According to r²SCAN, Hf2FeCoIr2Ga2 (P-4m2) has a bulk modulus of 154 GPa.

According to r²SCAN, MoMnPd4 (P4/mmm) has a bulk modulus of 185 GPa.

According to r2SCAN+rVV10, C18H14N4 (P-1) has a bulk modulus of 15 GPa.

At the r²SCAN level, ErVO4 (I41/a) shows a bulk modulus of 166 GPa. Experimentally, it has a bulk modulus of 158 GPa (high-pressure powder XRD in methanol-ethanol).

At the r²SCAN level, CaYIr4Ge4 (P4/mmm) shows a bulk modulus of 148 GPa.

According to r²SCAN, NbAs (niobium monoarsenide) (P-6m2) has a bulk modulus of 169 GPa. Measurements on NbAs (tetragonal, I41md) find a bulk modulus of 179.6 GPa (powder, 300 K, high-pressure XRD).

According to r²SCAN, Sr2Mg3Ga (R-3m) has a bulk modulus of 31 GPa.

According to r2SCAN+rVV10, C16H14O6Zn (P21) has a bulk modulus of 20 GPa.

At the r2SCAN+rVV10 level, K2As2P (Fmmm) shows a bulk modulus of 19 GPa.

At the r²SCAN level, Y2Al2Ge3 (C2/m) shows a bulk modulus of 76 GPa.

According to r²SCAN, BaSrCuO3 (C2/m) has a bulk modulus of 99 GPa.

At the r²SCAN level, VNi2 (Cmcm) shows a bulk modulus of 223 GPa.

At the r²SCAN level, Sc3O (R-3c) shows a bulk modulus of 93 GPa.

According to r²SCAN, Y3Mg3ZnGa2 (P-62m) has a bulk modulus of 63 GPa.

At the r²SCAN level, Ti3NbFe (C2/m) shows a bulk modulus of 126 GPa.

At the r²SCAN level, Na2Au (I4/mcm) shows a bulk modulus of 27 GPa.